Simulation summary

[DFT-HSE06] Se (P3121), +1.5% equibiaxial strain in (0001): computed minimum direct band gap = 1.348 eV; vs lab value: unstrained Se (P3221): smallest direct gap = 1.95 eV (at an unstated temperature)
[PBE+D3] CdZnTe2 (P-4m2): computed minimum direct band gap = 0.864 eV
[DFT (LDA)] GaCsS2-mC16, +2.4% equibiaxial strain in (001): computed minimum direct band gap = 2.618 eV
[HSE06@PBE] ordered Ga0.5Al0.5As (P3m1), under 20 GPa: computed minimum direct band gap = 2.502 eV
[HSE06@PBE] TaGaCaSrO6 (I-4): computed minimum direct band gap = 6.128 eV
[DFT-HSE06] Hf2N2O (P-3m1): computed minimum direct band gap = 3.111 eV
[mBJ] K2NiF4-type ZrSr2O4, under 4 GPa: computed minimum direct band gap = 4.399 eV
[DFT-PBEsol] GeBiSbTe4, two-dimensional structure, uniaxially strained by +0.75% along a shortest lattice vector: computed minimum direct band gap = 0.954 eV
[HSE06@PBE] Bi2Zn3S2Cl8 (C2/m): computed minimum direct band gap = 3.826 eV
[DFT-PBE] TiHfPb2O6 (P4mm), -0.5% strain applied along the [001] axis: computed minimum direct band gap = 2.747 eV
[DFT-HSE06] ordered CdSe0.4Te0.6 (I-4m2), under 1 GPa: computed minimum direct band gap = 1.323 eV
[DFT-HSE06] Li8SiGeO8 (Amm2), +1% uniaxial strain along [010], other dimensions held: computed minimum direct band gap = 6.238 eV
[DFT-r2SCAN] TiSi3O8 (P-4m2), +1% strain applied along the [001] axis: computed minimum direct band gap = 4.757 eV
[rev-vdW-DF2] ordered W0.75Mo0.25Se2 (Imm2), +3% strain applied along the [001] axis: computed minimum direct band gap = 1.171 eV
[DFT-HSE06] TiOF2 (P4/mmm), under 3 GPa: computed minimum direct band gap = 3.855 eV
[DFT-PBE] CuCl (I41/amd), [100] axis strained by +2.4%, remaining dimensions unchanged: computed minimum direct band gap = 2.000 eV; vs lab value: unstrained CuCl (F-43m): band gap = 3.4 eV (4 K)
[GW (G0W0@PBEsol)] BaSrMgTeO6 (F-43m): computed minimum direct band gap = 4.513 eV
[AM05] anti-CdCl2-type Cs2O (R-3m), +2% equibiaxial strain in (0001): computed minimum direct band gap = 1.381 eV; vs lab value: unstrained Cs2O (R-3m): smallest direct gap = 2.2 eV (powder, 4.2 K, optical absorption)
[GW (G0W0@PBE)] hexagonal ZnTe (P63mc): computed minimum direct band gap = 1.973 eV; vs lab value: ZnTe (P63mc): band gap = 2.3 eV (nanostructure, micro-photoluminescence of single nanowires at room temperature)
[DFT-HSE06] ordered Sc0.75Ga0.25N (C2/m): computed minimum direct band gap = 1.589 eV
[DFT-PBE] InNaCs2F6 (Fm-3m): computed minimum direct band gap = 5.653 eV
[GW (G0W0@PBE)] InGaS2 (P63mc): computed minimum direct band gap = 1.868 eV
[DFT-r2SCAN] ordered InTe0.5Se0.5 (Cm): computed minimum direct band gap = 0.582 eV
[r2SCAN+D3(BJ)] GaAl4Sb5 (I-4): computed minimum direct band gap = 1.439 eV; vs lab value: Al0.8Ga0.2Sb (alloy, F-43m): band gap = 1.49 eV (300 K, cast ingot, p-type 8.6e17 to 2.8e18 cm-3, optical)